Simulation summary

At the DFT (PBEsol) level, tistarite (titanium sesquioxide) shows a formation energy of -3.01 eV/atom. Experiment gives Ti2O3 (R-3c) a formation enthalpy of -1536 kJ/mol (Al2O3 type).
According to r2SCAN meta-GGA, AgAl3Ge2Y3 [P-62m, No. 189] has a lattice constant a of 7.033 Å, a lattice constant c of 4.278 Å, a density of 5.444 g/cm³ and a mean distance to the nearest neighbour of 2.788 Å.
At the PET-OMAD-S (machine-learned potential) level, RuSi [P4/nmm] shows a volume of 13.0 Å³/atom.
At the HSE06 hybrid DFT level, Ag2HgGeS3Te [Cm] (+3% biaxial strain in the (001) plane) shows a volume of 25.8 Å³/atom.
At the r2SCAN meta-GGA level, B2F10Li3Na [C2/m, No. 12] shows a formation energy of -3.13 eV/atom.
At the DFT (PBEsol) level, GeInSb [R-3m, No. 166] shows a volume of 30.7 Å³/atom.
At the DFT (PBEsol) level, sodium hexafluorohafnate(IV) [P-62m, No. 189] shows an elastic constant C33 of 157.4 GPa, an elastic constant C44 of 23.92 GPa, a Poisson's ratio (Hill average) of 0.301, a longitudinal speed of sound in a polycrystal of 4.329 km/s, a transverse speed of sound in a polycrystal of 2.311 km/s and an elastic Debye temperature of 343.1 K.
According to r2SCAN meta-GGA, Ge5Sn3 [Cm, No. 8] has a lowest optical phonon at the zone centre (negative if imaginary) of 42.25 cm⁻¹.
At the DFT (PBEsol) level, AgAu2Ga [R-3m, No. 166] shows a resistivity times mean free path, ρλ (in the basal plane) of 8.800 10⁻¹⁶ Ω m² and a resistivity times mean free path, ρλ (along c) of 10.83 10⁻¹⁶ Ω m².
According to DFT (PBEsol), Mo5Ni2V [P-4m2, No. 115] has a volume of 13.8 Å³/atom.
According to HSE06 hybrid DFT, Ca4S2SeTe [Pmmm, No. 47] has a formation energy of -2.11 eV/atom.
According to DFT (PBEsol), CPbSi4 [Imm2, No. 44] (-1.2% [010] uniaxial strain) has a lowest optical phonon at the zone centre (negative if imaginary) of 61.99 cm⁻¹.
At the r2SCAN meta-GGA level, MgGa2SiN4 [I-42m] (-1.5% biaxial strain in the (001) plane) (remark: without LO-TO splitting) shows a highest zone-center phonon of 818 cm-1.
According to MACE-MPA-0 (machine-learned potential), TiNbZn4 [F-43m] has a formation energy of -0.15 eV/atom.
According to r2SCAN meta-GGA, Ba2Mg2SeTe3 [Pm, No. 6] has a static dielectric constant of 17.2.
At the HSE06+BSE level, lanthanum oxide iodide [P4/nmm, No. 129] shows a refractive index at 589 nm with excitons of 2.279.
At the DFT-LDA level, scheelite-type barium tungsten oxide [I4_1/a, No. 88] shows a formation energy of -2.98 eV/atom. As measured, it has a formation enthalpy of -407 kcal/mol (298 K).
At the HSE06 hybrid DFT level, Cu2InAuSn2 [P-4m2] shows a computed band gap of 0.00 eV.
According to HSE06 hybrid DFT, NiPZn [I4/mmm, No. 139] (remark: doubtful: it includes the strain energy of another functional's geometry) has a formation energy of -0.40 eV/atom.
At the DFT-LDA level, pyrite-type ruthenium disulphide [Pa-3, No. 205] shows a volume of 14.2 Å³/atom. Experiment gives it a volume of 14.72 Å³/atom (diffraction).
According to r2SCAN meta-GGA, osmium disilicide [Fm-3m, No. 225] (remark: without LO-TO splitting) has a highest zone-center phonon of 289 cm-1.
At the DFT (PBEsol) level, Au2Nb3 [I4/mmm, No. 139] (+1.2% (001) biaxial strain) shows a volume of 17.5 Å³/atom. Experimentally, unstrained Au2Nb3 (I4/mmm) has a volume of 17.34 Å³/atom (diffraction).
According to r2SCAN+D3(BJ), Ga2Te4S [C2/m] has a density of 5.434 g/cm³, a mean distance to the nearest neighbour of 2.614 Å, a lattice constant a of 13.30 Å, a lattice constant b of 4.018 Å, a lattice constant c of 9.596 Å and a β of the conventional cell of 125.6 °.
At the HSE06 hybrid DFT level, F3HLu4O4 [Pm, No. 6] shows a density of 9.166 g/cm³, a mean distance to the nearest neighbour of 2.253 Å, a lattice constant a of 6.451 Å, a lattice constant b of 3.721 Å, a lattice constant c of 6.563 Å and a β of the conventional cell of 109.1 °.